Calculated properties

When orthorhombic Li5PS4Cl2 in Amm2, No. 38 (+0.5% biaxial strain in the (001) plane) is calculated with r2SCAN, the volume per atom is 18.5 Å³/atom.

We ran PBE on orthorhombic ordered PbZr0.5Ti0.5O3 in Pmm2, No. 25 and found that its E_form is -2.40 eV per atom.

We ran PBE on Pt4GeSi3 in Pm (-1% biaxial strain in the (001) plane) and found that its calculated energy gap is 0.00 eV.

When tetragonal Li2NiH4 in I4/mmm, No. 139 is calculated with PBE, the volume per atom is 8.3 Å³/atom.

We ran PBE+D3(BJ) on Al2AsBi in P3m1 and found that its volume per atom is 27.3 Å³/atom.

We ran r2SCAN on rhombohedral Zr4SiO10 in R-3m, No. 166 and found that its me* is 2.34 m₀.

We ran LDA on orthorhombic ordered Sn0.5Ge0.5Se in Pmc21, No. 26 (+0.75% biaxial strain in the (001) plane) and found that its orientationally averaged effective hole mass (harmonic average) is 0.376 m₀.

We ran BLYP+D3(BJ) on rhombohedral ordered GaSe0.75S0.25 in R3m, No. 160 (+1.6% biaxial strain in the (0001) plane, other dimensions held) and found that its ΔE vs. the undeformed cell is 4.763 meV/atom and its avg. in-plane stress (+ = tension) is 1.811 GPa.

When rhombohedral ordered Na0.5Li0.5NbS3 in R3, No. 146 is calculated with PBE (remark: without LO-TO splitting), the top zone-centre optical mode is 443 cm-1.

When monoclinic HfSiO4 in C2, No. 5 is calculated with MACE-MPA-0 (machine-learned potential), the volume per atom is 19.4 Å³/atom. Experiment gives HfSiO4 (I41/amd) a volume of 10.73 Å³/atom (diffraction).

When trigonal ordered Ga0.5Al0.5N in P3m1, No. 156 (-1.5% uniaxial strain along [0001]) is calculated with PBE, the ΔE vs. the undeformed cell is 2.662 meV/atom and the applied uniaxial stress (σ > 0 for tension) is -4.965 GPa.

When trigonal C3Si in P3m1, No. 156 is calculated with PBE, the volume per atom is 8.1 Å³/atom.

We ran MACE-MPA-0 (machine-learned potential) on monoclinic ordered Mg0.5Hg0.5Se0.75Te0.25 in Pm, No. 6 (remark: without LO-TO splitting) and found that its top zone-centre optical mode is 237 cm-1.

When orthorhombic ordered RuBr1.5I1.5 in Amm2, No. 38 (-0.8% biaxial strain in the (100) plane) is calculated with PBE+D3(BJ), the DOS near EF (about ±0.2 eV) is 0.763 states/eV per atom, the ΔE vs. the undeformed cell is 0.624 meV/atom and the avg. in-plane stress (+ = tension) is -0.296 GPa.

We ran PBE on orthorhombic CdZr2NiIn in Cmmm, No. 65 and found that its calculated energy gap is 0.00 eV.

We ran r2SCAN on CaIrO3-type Ga2O3 (remark: doubtful: it includes the strain energy of another functional's geometry) and found that its structural energy difference relative to the C2/m form is 275.2 meV/atom.

We ran MACE-MPA-0 (machine-learned potential) on tetragonal Li2PdI6 in I4/mmm, No. 139 (at 1 GPa) (remark: doubtful: it relaxed to a cell whose proportions differ from the given one's by over 8%) and found that its volume per atom is 34.2 Å³/atom.

We ran PET-OMAD-S (machine-learned potential) on Ge3Si5C4 in Pm (+1.6% biaxial strain in the (100) plane) and found that its ΔE vs. the undeformed cell is 4.208 meV/atom and its avg. in-plane stress (+ = tension) is 3.084 GPa.

We ran LDA on hexagonal TiS2 in P63/mmc, No. 194 (-1.5% uniaxial strain along [0001]) (remark: without LO-TO splitting) and found that its top zone-centre optical mode is 395 cm-1.

We ran SevenNet-l3i5 (machine-learned potential) on K2OsI5Br in I4mm and found that its wavenumber of the lowest-lying optical phonon at the Brillouin zone centre (negative if imaginary) is -27.27 cm-1.

When monoclinic MnHgSe2 in Cm, No. 8 is calculated with PBE0, the magnetic moment per atom is 0.00 Bohr magnetons per atom.

When monoclinic TiSi2O6 in C2, No. 5 (-1.2% uniaxial strain along [010]) is calculated with PBEsol (remark: doubtful), the orientationally averaged effective hole mass (harmonic average) is 3.106 m₀.

When Y2InN3 in P-3m1 is calculated with PBE, the calculated energy gap is 1.33 eV.

When trigonal Sn3N4 in P31c, No. 159 is calculated with MACE-MPA-0 (machine-learned potential), the volume per atom is 17.3 Å³/atom.

When monoclinic ordered In0.5Ga0.5N in Cm, No. 8 (-1.5% biaxial strain in the (010) plane) is calculated with PBEsol, the unit-cell parameter a is 12.18 Å, the cell length b is 3.389 Å, the cell length c is 7.888 Å, the calculated density is 6.736 g/cm3, the mean nearest-neighbour distance is 1.984 Å and the minimum distance from N to its nearest neighbors is 1.921 Å.

We ran PET-MAD-S 1.6 (machine-learned potential) on tetragonal ordered Sc0.75Al0.25N in I4/mmm, No. 139 (+1% biaxial strain in the (001) plane) and found that its wavenumber of the lowest-lying optical phonon at the Brillouin zone centre (negative if imaginary) is -106.6 cm-1.

When a two-dimensional crystal of SnPtS2Se2 is calculated with rSCAN, the me* is 0.51 m₀.

When B1 AgF is calculated with r2SCAN, the calculated energy gap is 0.00 eV. When it is measured, the band gap is 2.8 eV.

When monoclinic MgGeSi2O7 in C2, No. 5 is calculated with MACE-MPA-0 (machine-learned potential), the volume per atom is 10.7 Å³/atom.

When CsPbSnCl5 in Fmmm is calculated with MACE-MPA-0 (machine-learned potential), the E_form is -1.46 eV per atom.

When CoPdNi2Si8 in Cm is calculated with PBEsol, the volume per atom is 13.5 Å³/atom.

When orthorhombic Mg4Cr2O7 in Cmce, No. 64 is calculated with PBE+U, the calculated gap between occupied and unoccupied bands at the sampled k-points (may overestimate the band gap, reported as 0 below 0.1 eV) is 2.65 eV.